DFT results

compound	space group	case	functional	remark	result	expt.
cubic BAs	-	+1% (001) biaxial strain	SevenNet-l3i5 (machine-learned potential)	-	energy relative to the unstrained cell 1.627 meV/atom; mean in-plane stress, positive in tension 1.865 GPa	-
TaNb	Pm-3m, no. 221	-	DFT-PBEsol	-	density 12.94 g/cm³; mean distance to the nearest neighbour 2.837 Å; lattice constant a 3.275 Å; mean distance from the Ta site to its 8 nearest neighbours 2.837 Å	-
TaYO4	P21, no. 4	+1% (001) biaxial strain	HSE06@PBE	-	calculated band gap 5.0 eV	TaYO4 (P2/c): optical gap = 5.1 eV (at an unstated temperature, from absorption and luminescence, on a powder)
PbZnSeTe	P3m1	on the lattice of PbCdSeTe	DFT-PBE	-	hole mass (harmonic mean over directions) 0.543 m_e	-
FePt	Pm-3m, no. 221	in the MnFe lattice	BLYP	-	density of states within about 0.2 eV of the Fermi level 1.270 states/eV per atom; mean Fermi velocity 3.588 10⁵ m/s; spin polarisation near the Fermi level -60.79 %; largest spin moment on one atom 2.637 μB	unstrained FePt (chemically ordered): ordered moment = 2.8 μB (for Fe, neutron diffraction)
Pb2SeTe	R-3m, no. 166	+0.5% (0001) biaxial strain	GFN1-xTB (tight binding)	-	volume 28 Å³/atom	-
ZrCr3N4	Cmmm	at 6 GPa	DFT-PBE	-	density of states within about 0.2 eV of the Fermi level 0.448 states/eV per atom; spin polarisation near the Fermi level 36.99 %; largest spin moment on one atom 2.625 μB	-
InAlTi6C2	Pmma, no. 51	+1.5% (100) biaxial strain	DFT (LDA)	-	density of states within about 0.4 eV of the Fermi level 0.705 states/eV per atom	-
Sn2GeSi	P3m1, no. 156	(0001) biaxial strain, ε∥ = +1.5%, ε⊥ = 0	GFN1-xTB (tight binding)	-	energy relative to the unstrained cell 5.545 meV/atom; mean in-plane stress, positive in tension 2.087 GPa	-
FeNaN	P63mc, no. 186	-1% (10-10) biaxial strain	DFT-PBE	-	lowest optical phonon at the zone centre (negative if imaginary) 56.21 cm⁻¹	-
Mg2KSe2	I4/mmm, no. 139	at 1.5 gigapascals	DFT-PBE	-	density of states within about 0.2 eV of the Fermi level 0.501 states/eV per atom	-
In6AsPO8	P23	-	DFT-PBEsol	-	volume 18 Å³/atom	-
Mn5Na7O12	C2, no. 5	-	DFT-r2SCAN	-	largest spin moment on one atom 3.830 μB	-
AlGa3InP5	R3m, no. 160	+0.75% (0001) biaxial strain	DFT-r2SCAN	-	static dielectric constant 11	-
Mo3WN4	P2/m, no. 10	-	PET-OMAD-S (machine-learned potential)	without LO-TO splitting	highest zone-center phonon frequency 628 cm-1	-
Al8ScEu	C2/m, no. 12	-2.25% uniaxial deformation along [010]	DFT (LDA)	-	net magnetic moment 0.7 μB/atom	-
Al4CoRh	P4/mmm, no. 123	-	DFT-PBE	-	calculated band gap 0.0 eV	-
ZrHfSe4	-	sheet, biaxial in-plane strain ε = +2%	DFT-PBE	-	mean distance to the nearest neighbour 2.703 Å; height between the outermost atoms 3.092 Å; shortest distance from Zr to its first shell of neighbours 2.720 Å; longest distance from Zr to its first shell of neighbours 2.724 Å	-
In2TeP	Imma, no. 74	at 6 gigapascals	r2SCAN+D3(BJ)	-	longest distance from P to its first shell of neighbours 2.660 Å; change in volume -12.66 %	-
NiPtCo6	P-6m2, no. 187	-	PET-OMat-S (machine-learned potential)	-	lowest optical phonon at the zone centre (negative if imaginary) 101.8 cm⁻¹	-
PbH2	Pnma, no. 62	-	PET-OMat-S (machine-learned potential)	-	formation energy 0.4 eV/atom	-
HgGeTe2	-	sheet	DFT-HSE06	doubtful	ionization energy 5.2 eV	-
PdCo	R-3m, no. 166	-	DFT-PBE	-	volume 13 Å³/atom	-
TiPd2Mg	P4/mmm	-	DFT-PBEsol	-	volume 16 Å³/atom	-
cubic perovskite TaLiO3	-	-	AM05	-	volume 12 Å³/atom	TaLiO3 (R3c): volume = 10.56 Å³/atom (diffraction)
α-Si3N4	-	+1% (0001) biaxial strain	DFT-PBEsol	-	calculated band gap 4.3 eV	unstrained Si3N4 (P31c): optical gap = 5.6 eV (powder, diffuse reflectance edge)
Sn4ZnCdO10	Amm2, no. 38	-	LAK	doubtful	hole mass (harmonic mean over directions) 1.277 m_e	-
body-centered cubic Li	-	-	DFT-r2SCAN	-	volume 21 Å³/atom	volume = 21.61 Å³/atom (293 K, diffraction)
LuLaO3	P-3m1, no. 164	at 1.5 gigapascals	DFT-PBE	-	lattice constant a 3.765 Å; lattice constant c 11.75 Å; density 8.334 g/cm³; mean distance to the nearest neighbour 2.317 Å; shortest distance from La to its first shell of neighbours 2.298 Å; longest distance from La to its first shell of neighbours 2.691 Å	-
SiGe	Amm2, no. 38	(100) biaxial strain, ε∥ = +2.4%, ε⊥ = 0	DFT-PBE	-	energy relative to the unstrained cell 14.16 meV/atom; mean in-plane stress, positive in tension 4.067 GPa	-
Ni	Fm-3m, no. 225	-	WC	-	density of states within about 0.2 eV of the Fermi level 1.613 states/eV per atom; mean Fermi velocity 2.905 10⁵ m/s; spin polarisation near the Fermi level -78.53 %; largest spin moment on one atom 0.644 μB	ordered moment = 0.62 μB (for Ni, neutron scattering)
rock-salt ScC	-	-	DFT-r2SCAN	-	density of states within about 0.2 eV of the Fermi level 0.674 states/eV per atom; mean Fermi velocity 5.954 10⁵ m/s	-